Simulation summary

hybrid DFT (HSE06) run on SrMnBi2 (P4/nmm) finished: highest spin magnetic moment among all atomic sites = 4.299 μ_B; vs observed: SrMnBi2 (I4/mmm): ordered moment 3.75 μB (for Mn, at 10 K, by neutron diffraction, on a single crystal)
DFT (r2SCAN) run on AlGa2N3 (Imm2, no. 44) finished: computed smallest direct gap = 2.958 eV; vs observed: AlGa2N3 (alloy, P63mc): band gap 4.09 eV (film, photoluminescence peak)
DFT (PBE) run on AuPtBa2As2 (P-6m2, no. 187), ε_biax = -0.75% in the (11-20) plane finished: (11-20) out-of-plane strain = 0.562 %
DFT (r2SCAN) run on NiCoMn2 (P4/mmm, no. 123) (remark: doubtful) finished: DOS spin polarization near E_F = 67.95 %
GW (G₀W₀@PBE) run on anatase (titanium dioxide), ε_biax = +1% in the (110) plane finished: computed smallest direct gap = 3.915 eV; vs observed: unstrained TiO2 (anatase, I41/amd): smallest direct gap 3.5 eV
MS2 run on In2SeS (R3m), at 6 GPa finished: computed electronic band gap = 1.15 eV
DFT (PBEsol) run on TiHfC2 (P-6m2, no. 187) finished: bulk elastic modulus = 254 GPa
DFT (PBE) run on InCu2ScO4 (P-3m1, no. 164), ε_biax = -2% in the (0001) plane finished: (0001) out-of-plane strain = 1.144 %
DFT-LDA run on WSSe (P-3m1, no. 164) finished: cell volume per atom = 18.3 Å³/atom
revPBE run on ilmenite-type lithium tantalate finished: total-energy difference E − E_C2/c = 1.46 meV atom⁻¹
DFT (PBE) run on marcasite-type RuTe2 (Pnnm) finished: lowest optical-branch frequency at the BZ center (negative for an imaginary mode) = 99.96 1/cm
DFT (PBEsol) run on RuCoNiAl6 (P3m1) finished: formation energy from the elements = -0.32 eV atom⁻¹
DFT (PBEsol) run on zinc silicon phosphide (ZnSiP2) (P4/mmm, no. 123) finished: mass density = 4.440 g/cm^3, avg. NN distance r_NN = 2.618 Å, cell length a = 3.108 Å, unit-cell parameter c = 6.016 Å, mean bond length between the P site and its 14 nearest neighbours = 2.842 Å; vs observed: ZnSiP2 (I-42d): density 3.39 g/cm³ (X-ray)
MACE-MPA-0 (machine-learned potential) run on Sn3La5 (P63/mcm, no. 193), ε_biax = +2% in the (10-10) plane finished: cell volume per atom = 34.6 Å³/atom
rev-vdW-DF2 run on B2 NiAl (Pm-3m) finished: bulk elastic modulus = 161 GPa; vs observed: bulk modulus 166 GPa
GW (G₀W₀@PBEsol) run on matlockite-type SrFCl (P4/nmm, no. 129) finished: computed electronic band gap = 8.63 eV
SCAN run on Cd2Hg2ZnTe5 (Imm2) finished: computed smallest direct gap = 0.213 eV
LAK run on MoTiN2 (P-3m1, no. 164), P = 15 GPa finished: DOS within ~0.2 eV of E_F = 0.302 states/eV per atom
DFT (PBEsol) run on In3Au3GaSb (R3m) (remark: doubtful: it relaxed to a cell whose proportions differ from the given one's by over 8%) finished: formation energy from the elements = -0.07 eV atom⁻¹
GFN1-xTB (tight binding) run on NbMo3S7Se (Pm) (remark: doubtful: it relaxed to a cell whose proportions differ from the given one's by over 8%) finished: lowest optical-branch frequency at the BZ center (negative for an imaginary mode) = 13.98 1/cm
DFT (PBEsol) run on WHfSi (F-43m, no. 216) (remark: without LO-TO splitting) finished: highest-frequency Γ mode without LO–TO splitting = 237 1/cm
DFT (PBE) run on lutetium tantalate (LuTaO4) (P2/c, no. 13), uniaxially strained by +1.5% along [100] (remark: doubtful: this method may have relaxed the cell to another structure than the given one) finished: cell length a = 5.081 Å, unit-cell parameter b = 5.702 Å, unit-cell parameter c = 5.223 Å, mass density = 9.233 g/cm^3, avg. NN distance r_NN = 1.986 Å, shortest O nearest-neighbour distance = 1.903 Å; vs observed: LuTaO4 (M'-type fergusonite, P2/a, P2/c): a = 5.237, b = 5.424, c = 5.058 Å (ceramic, P2/a setting, powder XRD, on the paper's own axes); unstrained LuTaO4 (phase not stated): density 9.75 g/cm³
DFT-LDA run on Sb2SeTe2 (R3m, no. 160) finished: cell volume per atom = 29.4 Å³/atom; vs observed: Sb2SeTe2 (R-3m): volume 30.32 Å³/atom (302 K, diffraction)
r2SCAN+rVV10 run on MoReTe4 (P-6m2), at 1 GPa (remark: doubtful) finished: net magnetic moment μ = 0.17 Bohr magnetons per atom